Simulation summary

With r²SCAN+D3(BJ), we obtain for InAlSb2 in P3m1 an elastic stiffness c33 of 106.8 GPa, an elastic stiffness c44 of 21.47 GPa, a Poisson's ratio (Voigt–Reuss–Hill average) of 0.278, a theoretical Vickers hardness (H_v, empirical model) of 4.045 GPa, an aggregate compressional wave velocity V_P of 4.161 km/s and a transverse elastic wave velocity in the polycrystal of 2.306 km/s.
With r²SCAN+D3(BJ), we obtain for α-magnesium antimonide an elastic stiffness c33 of 90.98 GPa, an elastic stiffness c44 of 18.44 GPa, a Poisson's ratio (Voigt–Reuss–Hill average) of 0.307, an aggregate compressional wave velocity V_P of 4.340 km/s, a transverse elastic wave velocity in the polycrystal of 2.291 km/s and a θ_D from elastic constants of 258.8 K. In experiments on it, the longitudinal speed of sound is 3.79 km/s, the transverse speed of sound is 1.984 km/s (polycrystal, resonant ultrasound spectroscopy) and the Debye temperature is 241 K (single crystal, calorimetric, T^3 term of low-temperature heat capacity).
With DFT (PBE), we obtain for hexagonal CuMgP in P-62m an elastic stiffness c33 of 180.9 GPa and an elastic stiffness c44 of 34.18 GPa.
Calculations on tetragonal C3HfTi2 in I4/mmm with DFT (PBE) yield an elastic stiffness c33 of 507.4 GPa, an elastic stiffness c44 of 161.8 GPa, a directionally averaged bare plasma frequency of 2.995 eV, a ħω_p,ab of 2.860 eV, an unscreened plasma frequency along c of 3.250 eV and a bulk resistivity × MFP, directional mean of 30.39 10⁻¹⁶ Ω m².
With DFT (LDA), we obtain for tetragonal gold(I) iodide in P4_2/ncm an elastic stiffness c33 of 35.40 GPa, an elastic stiffness c44 of 8.50 GPa and a Poisson's ratio (Voigt–Reuss–Hill average) of 0.320.
Calculations on GaAlAs2 in P3m1 with DFT (PBE) yield an elastic stiffness c33 of 140.0 GPa, an elastic stiffness c44 of 32.43 GPa, a Poisson's ratio (Voigt–Reuss–Hill average) of 0.247, a theoretical Vickers hardness (H_v, empirical model) of 5.978 GPa, an aggregate compressional wave velocity V_P of 5.251 km/s and a transverse elastic wave velocity in the polycrystal of 3.044 km/s.
With DFT (PBEsol), we obtain for trigonal AsGaIn2P2 in P3m1 an elastic stiffness c33 of 131.7 GPa, an elastic stiffness c44 of 30.62 GPa, a Poisson's ratio (Voigt–Reuss–Hill average) of 0.278, a theoretical Vickers hardness (H_v, empirical model) of 5.273 GPa, an aggregate compressional wave velocity V_P of 4.799 km/s and a transverse elastic wave velocity in the polycrystal of 2.662 km/s.
Calculations on hexagonal diamond tin with DFT (PBEsol) yield an elastic stiffness c33 of 90.34 GPa and an elastic stiffness c44 of 18.80 GPa.
With AM05, we obtain for wurtzite cadmium selenide in P6_3mc an elastic stiffness c33 of 77.69 GPa, an elastic stiffness c44 of 12.75 GPa, a Poisson's ratio (Voigt–Reuss–Hill average) of 0.360, an aggregate compressional wave velocity V_P of 3.564 km/s, a transverse elastic wave velocity in the polycrystal of 1.667 km/s and a θ_D from elastic constants of 181.8 K. In experiments on it, the C33 is 83.55 GPa (hexagonal, single crystal, 298 K), the C44 is 13 GPa (hexagonal, 298 K, ultrasound), the Poisson's ratio is 0.38 (polycrystal, 295 K, from pulse-echo speeds of sound), the longitudinal speed of sound is 3.86 km/s (300 K), the transverse speed of sound is 1.622 km/s (polycrystal, 295 K, ultrasonic pulse-echo) and the Debye temperature is 181 K.
Calculations on anatase-type zirconia with DFT (PBE) yield an elastic stiffness c33 of 210.1 GPa and an elastic stiffness c44 of 21.44 GPa.
With PBE+D3(BJ), we obtain for MgZnAsI in P3m1 an elastic stiffness c33 of 33.55 GPa, an elastic stiffness c44 of 3.22 GPa and a Poisson's ratio (Voigt–Reuss–Hill average) of 0.323.
With DFT (PBE), we obtain for trigonal GaN2Y in P3m1 an elastic stiffness c33 of 173.6 GPa, an elastic stiffness c44 of 31.25 GPa, a Poisson's ratio (Voigt–Reuss–Hill average) of 0.356, an aggregate compressional wave velocity V_P of 5.741 km/s, a transverse elastic wave velocity in the polycrystal of 2.711 km/s and a θ_D from elastic constants of 367.1 K.